According to MACE-MPA-0 (machine-learned potential), NaGaSeTe [P4mm] (remark: without LO-TO splitting) has a highest Γ-point phonon frequency of 135 cm-1. According to DFT (PBEsol), fergusonite NbO4Y (under uniaxial strain of +2.25% in the [001] direction, other dimensions fixed) (remark: without LO-TO splitting) has a highest Γ-point phonon frequency of 786 cm-1. When unstrained NbO4Y (M fergusonite (monoclinic), C2/c) is measured, the highest zone-centre phonon is 815 cm⁻¹ (powder, Raman-active modes only, Raman spectroscopy). According to DFT (PBEsol), ordered GaP0.5Sb0.5 [P-4m2] (under biaxial strain of +0.5% in the (001) plane) (remark: without LO-TO splitting) has a highest Γ-point phonon frequency of 320 cm-1. At the DFT (PBE) level, MgTe [F-43m] (remark: without LO-TO splitting) shows a highest Γ-point phonon frequency of 222 cm-1. When MgTe (phase not stated) is measured, the zone-centre TO phonon is 235 cm⁻¹ (300 K, Raman spectroscopy). According to PBE+D3(BJ), zinc-blende CdTe [F-43m] (+1% uniaxial strain along [111], other dimensions held) (remark: without LO-TO splitting) has a highest Γ-point phonon frequency of 142 cm-1. When unstrained CdTe (F-43m) is measured, the highest zone-centre phonon is 141 cm⁻¹ (Raman scattering). At the SevenNet-0 (machine-learned potential) level, Al2LuO6Ti [P4/mmm] (remark: without LO-TO splitting) shows a highest Γ-point phonon frequency of 914 cm-1. At the revPBE+D3(BJ) level, 1T-Se2Sn (under biaxial strain of +1.2% in the (0001) plane) (remark: without LO-TO splitting) shows a highest Γ-point phonon frequency of 239 cm-1. At the DFT (r2SCAN) level, ferroelectric LiO3Ta (under uniaxial strain of -0.75% in the [11-20] direction) (remark: without LO-TO splitting) shows a highest Γ-point phonon frequency of 919 cm-1.